DFT results

Li2O, (311) film, about 14 Å thick, with Ag for the outermost Li / DFT (r2SCAN) / CBM depth below vacuum: 3.45 eV
Co₃PtSc₂ (space group P6₃/mmc), neutral antisite Co on the Pt sublattice (Co_Pt), 36-atom host supercell, chemical potentials taken from the elemental phases / hybrid DFT (HSE06) (remark: doubtful: it includes the strain energy of another functional's geometry) / ΔEf: 1.52 eV
FeP₄Si₄ (space group P1) / hybrid DFT (HSE06) / calculated band gap: 1.85 eV; vs experiment: band gap = 1.18 eV (powder, diffuse reflectance)
(010)-oriented CdCsLiO₂ surface (space group P1̄), 11.2 Å thick / BLYP+D3(BJ) / calculated direct gap Eg,dir: 1.535 eV
(110)-oriented Ag₂Au₅ surface (space group C2/c), 9.3 Å thick / hybrid DFT (HSE06) / density of states within about 0.2 eV of the Fermi energy: 0.238 states/eV per atom
CaH₄Pt (space group Immm) / TM / orientationally averaged effective hole mass (harmonic average): 0.803 m0
Au₆In₃Sb₂ (space group P2₁/c) / DFT (PBEsol) / B0: 83 GPa
Cu₂NiRh (space group I4̄m2), Co-for-Rh substitution (Co_Rh), 1/8 substitution / DFT (r2SCAN) / density of states within about 0.4 eV of the Fermi energy: 0.817 states/eV per atom / spin polarisation of the electronic states near the Fermi level: -47.33 % / total spin magnetic moment of the cell: 12.31 μ_B / maximum site-projected spin moment: 2.039 μ_B
(110)-oriented Cl₂KTl surface (space group Fm3̄m), 10.6 Å thick / hybrid DFT (HSE06) / average nearest-neighbor distance: 3.177 Å / z_max − z_min of the slab's atomic positions: 8.169 Å / separation of the closest pair of atoms: 3.120 Å
silicon disulfide, (010)-oriented slab, ≈12-Å-thick layer / HISS / calculated band gap: 4.08 eV
CoCr (space group Pmma) / DFT (r2SCAN) / calculated band gap: 0.00 eV
AgAl₃Ga₃Sr (space group P4mm) / DFT (LDA) (remark: doubtful: it includes the strain energy of another functional's geometry) / formation energy referenced to the P4/mmm phases of SrAgAl₆ and SrAgGa₆: -29.18 meV per atom